Calculated properties

According to DFT-r2SCAN, Mn2CoAl (F-43m) has a compression modulus of 106 GPa.
At the DFT-r2SCAN level, CaMg2Pd (#63) shows a compression modulus of 46 GPa.
At the the RPA on formation and cohesion (on r2SCAN's orbitals) level, K2SrF4 (I-42d) shows an E_f (RPA) of -3.43 eV/atom.
At the derived from G0W0 from HSE06 level, CuAu-type In0.5Ga0.5P shows a one-shot GW bandgap correction ΔE_g on top of HSE06 of 0.23 eV.
At the DFT-HSE06 level, Ag2Mo3Te3O16 (C2) shows a computed direct gap E_g^dir of 3.40 eV and a computed band gap in the presence of spin-orbit coupling of 3.24 eV. Experiment gives it a band gap of 2.85 eV and a band gap of 2.85 eV.
According to r2SCAN+D4, C2FNOS (#29) has a shear modulus of elasticity of 4 GPa and a Young's modulus of 12 GPa.
According to DFT-r2SCAN, a (100)-oriented surface of As3LaSi (#33) has a surface energy γ of 0.62 J/m2.
According to DFT-HSE06, calcium ferrite-type Mn2NaO4 has a computed direct gap E_g^dir of 2.16 eV.
At the r2SCAN+U level, inverse trirutile Cr2WO6 (P42/mnm) shows a shear modulus of elasticity of 115 GPa and a Young's modulus of 296 GPa.
At the DFT-r2SCAN level, the (0001) surface of RbScO2 (P63/mmc) shows a surface energy γ of 0.64 J/m2.
At the r2SCAN+rVV10 level, a (110)-oriented surface of CdHg2S2Te (#36) shows a surface energy γ of 0.32 J/m2.
According to r2SCANh, ordered Hg0.75Zn0.25Te (#121) has a net magnetization of 0.00 μB/atom.
According to DFT-HSE06, cubic BaF2 has a computed direct gap E_g^dir of 8.87 eV. As measured, it has a smallest direct gap of 11.0 eV (far-UV reflectance).
According to HSE06 with spin-orbit coupling, Ba2Ca2OSb2 (#139) has a computed bandgap energy of 0.71 eV.
At the DFT-r2SCAN level, LaMn4Si2 (#136) shows a ρ_calc of 5.66 g/cm^3, an energy above the convex hull of competing phases of 8 meV atom⁻¹, a cohesive energy (E_coh) of 4.18 eV/atom and a D(E_F) of 0.42 per eV per atom.
At the DFT-HSE06 level, GaO8V3 (#8) shows a ΔE_f of -2.37 eV/atom.
At the diffusion Monte Carlo on cohesion (with LDA's fixed nodes) level, Li2S4SiSr (#121) shows a DMC atomization energy per atom of 4.24 eV/atom.
At the DFT-r2SCAN level, Hf3Zn5 (#63) shows a mean atomic volume of 16.8 Å³ per atom.
At the DFT-r2SCAN level, Th2Mn2Co15 (R-3m) shows a compression modulus of 156 GPa.
According to DFT-r2SCAN, Al4Fe3 (#139) has a mean atomic volume of 12.7 Å³ per atom.
According to DFT-HSE06, BCu3S4 (#121) has a computed bandgap energy of 0.00 eV.
At the DFT-r2SCAN level, a (001)-oriented surface of FeGe4Sm2 (#38) shows a surface energy γ of 1.16 J/m2.
At the DFT-r2SCAN level, CNbSnV (#164) (no spin) shows a shear modulus of elasticity of 80.7 GPa and a Young's modulus of 207 GPa.
According to DFT-r2SCAN, Co3O6Sr (#12) has a mean atomic volume of 11.8 Å³ per atom.
According to DFT-r2SCAN, a (102)-oriented surface of C2MoTh (#62) has a vacuum work function of 2.84 eV.
At the DFT-r2SCAN level, the (110) surface of SrCaS2 (P4/mmm) shows an ionization energy of 4.84 eV.
According to DFT-r2SCAN, BiCuOSe (#129) has a ΔE_f of -0.72 eV/atom.
According to r2SCAN+rVV10, the (0001) surface of Bi2Ge2Se5 (P-3m1) has an ionization energy of 5.62 eV.
At the DFT-r2SCAN level, Li2SnGeS4 (I-42m) shows a mean atomic volume of 20.4 Å³ per atom.
According to DFT-r2SCAN, Ge8Mn6Sc7 (#139) has a ΔE_f of -0.65 eV/atom.
According to DFT-r2SCAN, Br2Ca3Si (#12) has a mean atomic volume of 29.4 Å³ per atom.
According to DFT-r2SCAN, FeHf (#221) has a ρ_calc of 12.66 g/cm^3, an energy above the convex hull of competing phases of 61 meV atom⁻¹, a cohesive energy (E_coh) of 5.64 eV/atom and a D(E_F) of 0.34 per eV per atom.